SrZnSb2 (space group P4/nmm); DFT (r2SCAN); atomic volume 28.0 Å³ per atom; vs observed: SrZnSb2 (Pnma): volume 28.08 Å³/atom (diffraction)
GaIr5Sc2Si2 (space group P4/mbm), element: Sc; a learned potential, harmonic, on a structure that the potential relaxed and DFT didn't; lowest Γ-point optical phonon frequency from a machine-learned potential (negative if imaginary) 83 1/cm; highest zone-centre mode wavenumber from an ML force field neglecting LO/TO splitting 478 1/cm; MLIP-predicted frequency of the softest cell-doubling mode (negative for an unstable mode) 22 1/cm; MLIP minimum phonon frequency ω_min (negative if imaginary, otherwise 0) 0 1/cm; MLIP maximum phonon frequency 526 1/cm; first moment of the normalised phonon DOS from a machine-learned potential 200 1/cm
K3Cu3P2 (space group R-3m); HSE06 with spin-orbit coupling; difference between the minimum direct gap and the fundamental gap (HSE06+SOC) 0.01 eV
Ca13Mg8O42Te7 (space group R3); DFT (r2SCAN); atomic volume 11.7 Å³ per atom